First-principles data

Within HSE, Sr₂GaTaO₆ (P4/mbm, #127) is found to have a computed band gap of 3.08 eV.
Within PBE+D2, rock-salt LiCl (Fm3̄m, #225) is found to have a computed band gap of 6.56 eV. In the lab, it shows an optical gap of 8.6 eV (lowest absorption peak).
CdP2 (Pna21) was studied in r²SCAN, where its computed band gap equals 1.64 eV. In the lab, CdP2 (phase not stated) shows a band gap of 2.02 eV.
Within LDA, GeO (Cmc2₁, #36) is found to have a computed band gap of 1.58 eV.
NbWMo₂Se₈ (Pmm2, #25) (+3% biaxial strain in the (010) plane) was studied in rev-vdW-DF2, where its computed band gap equals 0.00 eV.
Within AM05, Rb₂Sn₂O₃ (R3̄m, #166) (+1% biaxial strain in the (0001) plane, other dimensions held) is found to have a computed band gap of 1.33 eV.
Within GGA-PBEsol, wurtzite MgSe (P63mc) (+4.5% biaxial strain in the (11-20) plane, other dimensions held) is found to have a computed band gap of 2.12 eV. Experiment gives unstrained MgSe (zincblende, F-43m) a band gap of 4.0 eV.
ordered Mg₀.₅Zn₀.₅Se (R3m, #160) was studied in HSE06@PBE, where its computed band gap equals 2.48 eV.
Within GGA-PBEsol, CuP₂ (P2₁/c, #14) (+0.8% uniaxial strain along [010]) is found to have a computed band gap of 0.76 eV. When unstrained CuP2 (P21/c) is measured, the band gap is 1.55 eV (optical absorption edge at room temperature).
Y₂CdP₂Br₂ (R3m, #160) (-1.5% biaxial strain in the (0001) plane) was studied in LDA, where its computed band gap equals 0.20 eV.
Fe2PtNi (Pmmm) (on the lattice of Ru2PtNi) was studied in revTPSS, where its computed band gap equals 0.00 eV.
Within LDA, MoSeO4 (P2/m) (at 5 GPa) is found to have a computed band gap of 0.00 eV.